{"formula": "tetragonal Cs2PbCl2At2", "sg": "I4/mmm, tetragonal", "xc": "TASK", "hole eff. mass (directional harmonic avg.) [mₑ]": 1.116}
{"formula": "monoclinic In2C3N6", "sg": "C2/m, monoclinic", "xc": "hybrid DFT (HSE06)", "calculated bandgap [eV]": 2.14}
{"formula": "trigonal RbTlAg2Te2", "sg": "P-3m1, trigonal", "case": "P-3m1 configuration, 25% heteroatomic pairs", "xc": "DFT (r2SCAN)", "mean atomic volume [Å^3/atom]": 32.3}
{"formula": "ScBiSb2S3Te3", "sg": "Pm", "xc": "rev-vdW-DF2", "remark": "doubtful", "E_onset (α = 10 μm⁻¹) [eV]": 1.324}
{"formula": "monoclinic C4H4I2HgN2", "sg": "C2/c, monoclinic", "case": "with the lattice vectors of C4H4Br2HgN2", "xc": "r2SCAN+D3(BJ)", "nearest-neighbor distance averaged over all atoms [Å]": 1.503, "mean I-site bond distance (CN = 10) [Å]": 3.089}
{"formula": "hexagonal CrMoP2", "sg": "P-6m2, hexagonal", "case": "P-6m2 configuration, 19% heteroatomic pairs", "xc": "DFT (PBEsol)", "mean atomic volume [Å^3/atom]": 13.0}
{"formula": "VAg8", "sg": "I4/mmm", "xc": "WC", "magnetic moment [Bohr magnetons per atom]": 0.38}
{"formula": "orthorhombic Nb3Ir4Ge4", "sg": "Immm, orthorhombic", "xc": "DFT (PBEsol)", "ΔH_f [eV atom⁻¹]": -0.35}
{"formula": "orthorhombic VAu2", "sg": "Immm, orthorhombic", "xc": "BEEF-vdW", "remark": "not the ground state; doubtful: it relaxed to a cell whose proportions differ from the given one's by over 8%", "magnetic moment [Bohr magnetons per atom]": 0.71}
{"formula": "hexagonal RbYbS2", "sg": "P63/mmc, hexagonal", "xc": "DFT (r2SCAN)", "bulk modulus B [GPa]": 49}
{"formula": "trigonal NaCrSe2", "sg": "P-3m1, trigonal", "xc": "hybrid DFT (HSE06)", "largest atomic spin magnetic moment [Bohr magnetons]": 3.165, "experiment": "NaCrSe2 (R-3m): ordered moment 2.36 μB (for Cr, powder neutron diffraction)"}
{"formula": "Sr3NiN2O", "sg": "P4/mmm", "case": "on the lattice of Ba3NiN2O", "xc": "DFT (PBEsol)", "largest atomic spin magnetic moment [Bohr magnetons]": 0.979}
{"formula": "trigonal Ni2Au3CuSn6", "sg": "P-31m, trigonal", "case": "under biaxial strain of +1% in the (0001) plane", "xc": "MS2", "remark": "doubtful: the average over energy may be far from the value at the Fermi level itself, and can even change the other way", "DOS near E_F (about ±0.4 eV) [states/eV per atom]": 0.412}
{"formula": "orthorhombic In4AlAs4Sb", "sg": "Imm2, orthorhombic", "xc": "DFT (r2SCAN)", "remark": "doubtful: the gap is so narrow that the bands may be inverted", "conduction-band effective mass [mₑ]": 0.03}
{"formula": "trigonal HfW2O8", "sg": "P-3m1, trigonal", "xc": "HSEsol", "remark": "doubtful", "hole eff. mass (directional harmonic avg.) [mₑ]": 3.359}
{"formula": "rutile SnO2", "xc": "rigid-ion Morse (force field)", "total energy with respect to the P1 structure [meV atom⁻¹]": -617.7}
{"formula": "cubic TiRuAl2", "sg": "F-43m, cubic", "case": "under biaxial strain of +0.75% in the (111) plane", "xc": "DFT (PBEsol)", "hole eff. mass (directional harmonic avg.) [mₑ]": 0.607, "ΔE vs. the undeformed cell [meV atom⁻¹]": 1.793, "direction-averaged in-plane stress σ_ip (positive for tension) [GPa]": 2.696}
{"formula": "monoclinic MnFe4Ni3", "sg": "C2, monoclinic", "xc": "PET-OMat-S (machine-learned potential)", "bulk modulus B [GPa]": 58}
{"formula": "hexagonal Li2Ba2SbBi", "sg": "P-6m2, hexagonal", "case": "applied [0001]–[11-20] shear of +3%", "xc": "DFT (LDA)", "hole eff. mass (directional harmonic avg.) [mₑ]": 0.171}
{"formula": "Cu3Ni3Sn2", "sg": "Pm", "case": "-1.2% biaxial strain in the (010) plane", "xc": "PET-MAD-S 1.6 (machine-learned potential)", "mean atomic volume [Å^3/atom]": 13.0}
{"formula": "triclinic Ge6H16O4P2", "sg": "P-1, triclinic", "xc": "rVV10", "bulk modulus B [GPa]": 13}
{"formula": "lithium niobate-type ZnGeO3", "case": "(11-20)-plane biaxial strain: -2.4%, cell clamped out of plane", "xc": "hybrid DFT (HSE06)", "E_onset (α = 10 μm⁻¹) [eV]": 5.684, "reflectivity at 589 nm [%]": 9.975, "n(589 nm)": 1.923, "extinction coefficient κ (λ = 589 nm)": 0.000, "n(193 nm)": 2.176, "extinction coefficient κ (λ = 193 nm)": 0.234}
{"formula": "NbMo2Se4Te2", "sg": "P3m1", "xc": "DFT (LDA)", "magnetic moment [Bohr magnetons per atom]": 0.00}
{"formula": "tetragonal Fe2Ni9Ge", "sg": "P4/mmm, tetragonal", "xc": "r2SCAN+rVV10", "ΔH_f [eV atom⁻¹]": -0.16}
{"formula": "cubic W7Ni", "sg": "Im-3m, cubic", "xc": "hybrid DFT (HSE06)", "DOS near E_F (about ±0.2 eV) [states/eV per atom]": 0.299}
{"formula": "Ge2Mg3ZnO6", "sg": "P4mm", "xc": "r2SCAN+rVV10", "mean atomic volume [Å^3/atom]": 14.0}
{"formula": "rhombohedral ScAl2BN4", "sg": "R3m, rhombohedral", "xc": "DFT (PBEsol)", "calculated bandgap [eV]": 2.81}
{"formula": "In2TaNbO8", "sg": "P2", "case": "-2.4% biaxial strain in the (010) plane", "xc": "PET-MAD-S 1.6 (machine-learned potential)", "ΔE vs. the undeformed cell [meV atom⁻¹]": 12.67, "direction-averaged in-plane stress σ_ip (positive for tension) [GPa]": -7.084}
{"formula": "tetragonal CdPt5Pd2", "sg": "I4/mmm, tetragonal", "xc": "MACE-MPA-0 (machine-learned potential)", "elastic stiffness coefficient c44 [GPa]": 82.19, "Voigt-Reuss-Hill Poisson ratio ν_VRH": 0.356, "polycrystalline longitudinal sound velocity [km s⁻¹]": 3.962, "S-wave velocity of the polycrystalline material [km s⁻¹]": 1.874, "Debye temperature (elastic) [K]": 249.5}
{"formula": "monoclinic Pd3PtNi6", "sg": "Cm, monoclinic", "case": "Cm configuration, 36% heteroatomic pairs", "xc": "DFT (r2SCAN)", "DOS near E_F (about ±0.4 eV) [states/eV per atom]": 0.876, "DOS spin polarization near E_F [%]": -64.69, "largest atomic spin magnetic moment [Bohr magnetons]": 1.002, "E − E(Pm order, 54% unlike pairs) [meV atom⁻¹]": -14.02}
{"formula": "beta-CsSnBr3", "xc": "PET-OMAD-S (machine-learned potential)", "mean atomic volume [Å^3/atom]": 37.6}
{"formula": "hexagonal Ru2B3", "sg": "P63/mmc, hexagonal", "case": "under 15 GPa pressure", "xc": "DFT (PBEsol)", "mean atomic volume [Å^3/atom]": 8.8, "experiment": "Ru2B3 (P63/mmc) at ambient pressure: volume 9.36 Å³/atom (diffraction)"}